r2SCAN predicts that orthorhombic Ag2Ga2Se3S (space group Fmm2) (in the unit cell of In2Ga2Se3S) (remark: doubtful: the cells may differ in a second way, such as a distortion that only some of them made, so their differences needn't come from the stated change) has a mean electron mass of 0.17 electron masses.
EAM (force field) predicts that tetragonal Fe4CoNi15 (space group P4/mmm) (under 12 GPa) has a volume of 10.4 Å³ per atom.
PBEsol+DMFT gives orthorhombic TiCo3Pt5 (space group Imm2) a largest lasting moment of a d shell in the paramagnet of 1.192 μB, a largest instantaneous moment of a d shell of 1.741 μB and a mass enhancement of the quasiparticles of 2.646.
r2SCAN predicts that ilmenite-type MgGeO3 (+1% axial strain in the [0001] direction) has a hole mass (harmonic mean over directions) of 1.761 m_e, an energy relative to the unstrained cell of 0.737 meV/atom and a uniaxial stress, positive in tension of 2.804 GPa.
PBEsol predicts that orthorhombic W3MoSi8 (space group Cmmm) (under biaxial strain of +3.6% in the (010) plane) has a volume of 14.2 Å³ per atom.
HSE06 gives orthorhombic Sc2YAlN4 (space group Cmm2) a calculated band gap of 1.44 eV.
As measured, Cu3AsSe4 (I-42m) has a formation enthalpy of -146.3 kJ/mol, or -0.1895 eV/atom (powder, 298 K, EMF). r2SCAN predicts that Cu3AsSe4 (space group Pc) has an energy of formation of -0.15 eV per atom.
LC-ωPBE gives trigonal NaCrS2 (space group P-3m1) (in the unit cell of NaRhS2) a net moment of 0.75 μB per atom.
PET-OMat-S (machine-learned potential) predicts that trigonal SrSn2Te3 (space group P-3m1) has a volume of 34.9 Å³ per atom.
PBEsol+D3 gives ErSBr (space group Pmmn) a net moment of 1.00 μB per atom.
PBEsol gives cubic HfCo3 (space group Pm-3m) an energy of formation of -0.25 eV per atom.
PBEsol predicts that rhombohedral CsRbBr2F4 (space group R-3m) has a lowest optical phonon at the zone centre (negative if imaginary) of 43.41 cm⁻¹.